First-principles data

1. In2GaAsSb2 [P3m1]: LDA lowest zone-center optical phonon frequency (negative if imaginary) 33.75 cm-1
2. Zn8Se7Te [R3m], +1.5% uniaxial strain along [0001]: GGA-PBEsol volume per atom 23.3 Å3/atom
3. trigonal Co2Pd [P-3m1, #164], biaxially strained by -1% in the (0001) plane: GGA-PBEsol lowest zone-center optical phonon frequency (negative if imaginary) 98.76 cm-1
4. lead sulfide (PbS), sheet: HSE06@PBE ionization potential 4.88 eV
5. monoclinic LaYNb2O8 [C2, #5]: GGA-PBE (remark: doubtful) electron effective mass m* 1.47 m_0
6. monoclinic SnSi3C2Ge2 [Pm, #6]: r²SCAN minimum first-shell coordination distance d_min of Ge 2.374 angstrom
7. Mo2SSe3, sheet, uniaxially strained by +1.5% along a shortest lattice vector: GGA-PBE strain energy 2.258 meV per atom, uniaxial stress (tension positive) 1.506 N/m
8. FeMn2CGa [P4/mmm]: GGA-PBE (remark: doubtful) net magnetic moment μ 0.81 Bohr magnetons per atom
9. orthorhombic Nb2Co2CuAg [Pmma, #51], +1.5% shear deformation between [100] and [010]: GGA-PBEsol net magnetic moment μ 0.17 Bohr magnetons per atom
10. orthorhombic IrNi2Si6 [Immm, #71], lattice fixed to that of CoNi2Si6: GGA-PBEsol average nearest-neighbor distance 2.288 angstrom, mean distance between the iridium site and the 8 closest atoms 2.391 angstrom
11. rhombohedral CuGaCr2Se6 [R3, #146]: LDA density of states within about 0.2 eV of the Fermi energy 0.354 states/eV per atom, spin polarisation of the electronic states near the Fermi level 48.21 %, maximum site-projected spin moment 2.301 μ_B
12. WCo7 [Pmm2]: GGA-PBE net magnetic moment μ 1.08 Bohr magnetons per atom
13. Sr3HfTi2O9 [P4/mmm]: GGA-PBE electron effective mass m* 0.62 m_0
14. SnSb2Se2Te2 [R-3m]: PET-OMat-S (machine-learned potential) enthalpy of formation -0.12 eV atom⁻¹
15. MgZnO2 [P-4m2], -1.6% biaxial strain in the (110) plane: r²SCAN volume per atom 11.7 Å3/atom
16. hexagonal niobium carbide (NbC) [P6_3/mmc, #194]: rev-vdW-DF2 lowest zone-center optical phonon frequency (negative if imaginary) 233.3 cm-1
17. trigonal lanthanum yttrium oxide (LaYO3) [P3m1, #156], uniaxial strain ε = -1% along [0001]: GGA-PBEsol volume per atom 14.5 Å3/atom
18. hexagonal lanthanum oxide: GGA-PBEsol volume per atom 15.9 Å3/atom [lab value: La2O3 (Ia-3): volume 18.62 Å³/atom (diffraction)]
19. AgCrTe2 [R3m]: GGA-PBEsol net magnetic moment μ 0.75 Bohr magnetons per atom
20. PbSb2O6-type SrSb2O6 [P-31m], -3.6% biaxial strain in the (0001) plane, other dimensions held: LDA calculated band gap Eg 3.33 eV [lab value: unstrained SrSb2O6 (P-31m): band gap 5.0 eV (powder, optical)]
21. cubic K2SrNiN6O12 [Fm-3, #202], under an applied pressure of 3 GPa: GGA-PBEsol maximum site-projected spin moment 1.357 μ_B
22. hexagonal Be2YN2Cl [P-6m2, #187], biaxially strained by +0.8% in the (0001) plane: GW (G₀W₀@PBE) calculated smallest valence-to-conduction band gap at the same k-point 3.255 eV
23. BaAlSiH [P3m1], +3% biaxial strain in the (10-10) plane: HSE06@PBE calculated band gap Eg 1.04 eV
24. trigonal Mo3SnS5Se3 [P3m1, #156]: GFN1-xTB (tight binding) (remark: doubtful: it relaxed to a cell whose proportions differ from the given one's by over 8%; without LO-TO splitting) highest Γ-point phonon frequency 388 cm-1
25. 1T-titanium diselenide: rev-vdW-DF2 ρ_calc 5.324 g/cc, average nearest-neighbor distance 2.554 angstrom, a-axis lattice constant 3.520 angstrom, lattice parameter c 5.981 angstrom, mean distance between the titanium site and the 6 closest atoms 2.554 angstrom [lab value: density 5.26 g/cm³ (hexagonal), a = 3.548, c = 5.998 Å (CdI2 type)]
26. rhombohedral GaAl6As7 [R3m, #160]: MACE-MPA-0+D3(BJ) (machine-learned potential) volume per atom 22.8 Å3/atom
27. rhombohedral ZnMnS2 [R3m, #160], lattice fixed to that of CdMnS2: GGA-PBEsol electron effective mass m* 0.12 m_0
28. cubic titanium dioxide (TiO2) [Fd-3m, #227], biaxially strained by -0.75% in the (110) plane: GGA-PBEsol electron effective mass m* 0.92 m_0 [lab value: unstrained TiO2 (anatase, I41/amd): electron mass 1 m_e (smallest effective mass, slightly oxygen-deficient)]
29. hexagonal ScZn2S3F [P-6m2, #187]: GGA-PBEsol ρ_calc 4.553 g/cc, average nearest-neighbor distance 2.386 angstrom, a-axis lattice constant 3.607 angstrom, lattice parameter c 9.417 angstrom, average first-shell bond length around the S site 2.660 angstrom
30. monoclinic AlInGa4As6 [Cm, #8], biaxially strained by +3.6% in the (001) plane: GGA-PBEsol a-axis lattice constant 7.273 angstrom, lattice parameter b 12.60 angstrom, lattice parameter c 6.943 angstrom, ρ_calc 4.849 g/cc, average nearest-neighbor distance 2.480 angstrom, minimum first-shell coordination distance d_min of Al 2.455 angstrom
31. orthorhombic Mg2Cd4SeTe5 [Pmm2, #25]: PET-MAD-S 1.6 (machine-learned potential) enthalpy of formation -0.78 eV atom⁻¹
32. tetragonal MnAuAl4 [I422, #97], uniaxial strain ε = +1.5% along [001]: r²SCAN net magnetic moment μ 0.43 Bohr magnetons per atom